gamma-CuI (F-43m), on the r2SCAN+rVV10 structure by G0W0 from PBE => calculated Eg^dir 2.81 eV; vs experiment: band gap 2.95 eV (298 K)
tetragonal CuGa3As2Se2 (P-4m2, #115) by GW (G0W0 from HSE06) => calculated Eg^dir 1.27 eV, calculated band gap with SOC 1.23 eV, calculated direct gap Eg,dir with spin-orbit coupling included 1.23 eV
zircon-type NdCrO4 by HSE06 (remark: 4f levels left out) => calculated Eg^dir 2.21 eV
α-V2O5 (Pmmn), on the r2SCAN+rVV10 structure by G0W0 from r2SCAN => calculated Eg^dir 3.45 eV; vs experiment: smallest direct gap 2.3 eV (powder, diffuse reflectance)
orthorhombic AgNb3O8 (Ibam, #72) by GW (G0W0 from r2SCAN) => calculated Eg^dir 3.47 eV, calculated band gap with SOC 3.42 eV, calculated direct gap Eg,dir with spin-orbit coupling included 3.42 eV
beta-AgI, using the r2SCAN-rVV10 relaxed structure by G0W0 from HSE06 => calculated Eg^dir 3.41 eV; vs experiment: band gap 2.8 eV (wurtzite, 300 K)
filled skutterudite CeFe4P12, r²SCAN-relaxed geometry by G0W0 from r2SCAN, plus r2SCAN's shift by spin-orbit coupling => calculated Eg^dir 0.63 eV; vs experiment: optical gap 0.23 eV (filled skutterudite, optical)
AgCuZnSnSe4 (I-4) by GW (G0W0 from HSE06) => calculated Eg^dir 1.10 eV, calculated band gap with SOC 1.07 eV, calculated direct gap Eg,dir with spin-orbit coupling included 1.07 eV; vs experiment: AgCuZnSnSe4 (alloy, I-4): band gap 1.12 eV (film)
monoclinic ordered Ba0.6Sr0.4TiO3 (C2/m, #12), r²SCAN-relaxed geometry by evGW0 => calculated Eg^dir 3.73 eV; vs experiment: Ba0.6Sr0.4TiO3 (alloy, Pm-3m): smallest direct gap 3.55 eV (film, optical transmission)
Rb2Rh2NpS6 (C2/m) by r²SCAN => calculated Eg^dir 1.02 eV
tetragonal AgCuHgSnTe4 (I-4, #82) by GW (G0W0 from HSE06) => calculated Eg^dir 0.37 eV
orthorhombic PbVO3Cl (Pnma, #62), using the r2SCAN-rVV10 relaxed structure by G0W0 from r2SCAN => calculated Eg^dir 3.72 eV; vs experiment: band gap 2.25 eV (powder, diffuse reflectance)
orthorhombic Ba2SmInTe5 (Cmc21, #36) by MS2 (remark: 4f levels left out) => calculated Eg^dir 0.92 eV
monoclinic Cu2Nb8O21 (C2/m, #12) by GW (G0W0 from r2SCAN) => calculated Eg^dir 1.63 eV, calculated band gap with SOC 1.59 eV, calculated direct gap Eg,dir with spin-orbit coupling included 1.62 eV; vs experiment: band gap 1.65 eV (powder, UV-vis diffuse reflectance)
Cu3Mg2SbO6 (R-3c) by GW (G0W0 from r2SCAN) => calculated Eg^dir 2.63 eV, calculated band gap with SOC 2.63 eV, calculated direct gap Eg,dir with spin-orbit coupling included 2.63 eV
CuMg2GaSe4 (I-42m) by GW (G0W0 from r2SCAN) => calculated Eg^dir 2.41 eV, calculated band gap with SOC 2.39 eV, calculated direct gap Eg,dir with spin-orbit coupling included 2.39 eV
Cs3Cu2I5 (Pnma), on the r2SCAN+rVV10 structure by G0W0 from HSE06 => calculated Eg^dir 4.95 eV; vs experiment: band gap 3.8 eV (single crystal)
tetragonal PrCrO4 (I41/amd, #141) by HSE06 (remark: 4f levels left out) => calculated Eg^dir 2.22 eV
tetragonal scheelite BiVO4, r²SCAN-relaxed geometry by evGW0 => calculated Eg^dir 3.68 eV
tetragonal ordered CuGa0.5Al0.5Se2 (I-42m, #121) by GW (G0W0 from r2SCAN) => calculated Eg^dir 1.45 eV, calculated band gap with SOC 1.42 eV, calculated direct gap Eg,dir with spin-orbit coupling included 1.42 eV; vs experiment: CuGa0.5Al0.5Se2 (alloy): band gap 2.21 eV (single crystal, 10 K, from A exciton series, wavelength-modulated reflectivity)
monoclinic La3BiO3 (C2/m, #12) by GW (G0W0 from r2SCAN) => calculated Eg^dir 1.48 eV, calculated band gap with SOC 1.18 eV, calculated direct gap Eg,dir with spin-orbit coupling included 1.34 eV
TlAgRhF6 (P312) by r²SCAN => calculated Eg^dir 0.11 eV
stannite-type Cu2CdSnTe4 by GW (G0W0 from HSE06) => calculated Eg^dir 0.89 eV
monoclinic NaCl2F8 (C2/c, #15) by r²SCAN => calculated Eg^dir 0.64 eV